Simulation summary

With r²SCANh, we obtain for Zn2SSe in P-4m2, No. 115 (biaxial ε∥ = -3%, (001) plane) a theoretical Eg^dir of 2.895 eV.

Calculations on rock-salt LiCl with DFT (PBEsol) yield a theoretical Eg^dir of 6.355 eV. Measurements on it find a band gap of 9.5 eV (NaCl structure, approximate value).

With hybrid DFT (HSE06), we obtain for zinc-blende SiGe in F-43m, No. 216 (biaxial ε∥ = +1%, (001) plane) a theoretical Eg^dir of 2.404 eV.

With LDA+U, we obtain for zinc-blende ZnS in F-43m (at 2.5 GPa) a theoretical Eg^dir of 2.434 eV. Experiment gives ZnS (β, F-43m) at ambient pressure a band gap of 3.6 eV (0 K).

With DFT (r2SCAN), we obtain for AlBN2 in P3m1, No. 156 (uniaxial strain ε = -2.25% along [1-100]) a theoretical Eg^dir of 5.623 eV.

Calculations on BN in F-43m, No. 216 (ε_biax = +1% in the (001) plane, all other strains zero) with PBE0 yield a theoretical Eg^dir of 11.09 eV. When BN (hexagonal (layered), P63/mmc) is measured, the smallest direct gap is 6.42 eV (film, 300 K, photocurrent excitation spectroscopy).

Calculations on Ge3Si in P-4m2 (-1.5% biaxial strain in the (001) plane) with PBE0 yield a theoretical Eg^dir of 1.886 eV.

With BLYP, we obtain for TiSiC2 in P-4m2, No. 115 (biaxial ε∥ = -2%, (110) plane) a theoretical Eg^dir of 0.575 eV.

With DFT (PBEsol), we obtain for SrCl2 in Pnnm, No. 58 a theoretical Eg^dir of 5.266 eV. When SrCl2 (Fm-3m) is measured, the band gap is 7.5 eV (Cl K and L2).

Calculations on rutile ZnF2 in P42/mnm with GW (G0W0@PBE) yield a theoretical Eg^dir of 6.896 eV. When it is measured, the band gap is 7.0 eV.

Calculations on wurtzite ZnO in P63mc, No. 186 (biaxial ε∥ = +1%, (0001) plane) with mBJ yield a theoretical Eg^dir of 2.620 eV. In experiments on unstrained ZnO (P63mc), the band gap is 3.25 eV.

Calculations on GaBPSb in P3m1, No. 156 (biaxial ε∥ = +1.5%, (0001) plane) with PBE0@PBE yield a theoretical Eg^dir of 1.941 eV.

With GW (G0W0@LDA), we obtain for rock-salt SrTe in Fm-3m a theoretical Eg^dir of 3.479 eV. Experiment gives it a smallest direct gap of 3.6 eV (optical spectroscopy).

With GW (G0W0@PBE), we obtain for α-alane (AlH3) (under an applied pressure of 4.5 GPa) a theoretical Eg^dir of 5.117 eV. Experiment gives AlH3 (R-3c) at ambient pressure an optical gap of 3.72 eV (powder, UV-vis diffuse reflectance absorption edge).

With HSE06@PBE, we obtain for SrC2-I a theoretical Eg^dir of 3.760 eV.

With GW (G0W0@PBE), we obtain for NiSi3P4 in I-42m a theoretical Eg^dir of 0.793 eV.

Calculations on In2AlPSb2 in I-4m2, No. 119 (lattice parameters set to In2GaPSb2 values) with DFT (PBEsol) yield a theoretical Eg^dir of 0.233 eV.

Calculations on zinc-blende GaP (under an applied pressure of 4 GPa) with B3LYP yield a theoretical Eg^dir of 3.460 eV. In experiments on GaP (F-43m) at ambient pressure, the smallest direct gap is 2.89 eV.

Calculations on LiI in Pm-3m with GW (G0W0@PBE) yield a theoretical Eg^dir of 3.431 eV. Measurements on LiI (NaCl structure, Fm-3m) find a band gap of 6.1 eV.

Calculations on zinc-blende ZnSe in F-43m with hybrid DFT (HSE06) yield a theoretical Eg^dir of 2.522 eV. When it is measured, the band gap is 2.6 eV (0 K).

Calculations on antifluorite Na2Te (under an applied pressure of 6 GPa) with DFT (PBE) yield a theoretical Eg^dir of 2.620 eV.

Calculations on Ga2PSb in I-42d, No. 122 with DFT-LDA yield a theoretical Eg^dir of 0.879 eV.

With DFT (r2SCAN), we obtain for LuInO3 in R-3c, No. 167 a theoretical Eg^dir of 1.908 eV.

With DFT (r2SCAN), we obtain for Rb3Sb in Fm-3m (on the lattice of K3Sb) a theoretical Eg^dir of 1.810 eV. In experiments on unstrained Rb3Sb (β, Fm-3m), the band gap is 1.0 eV.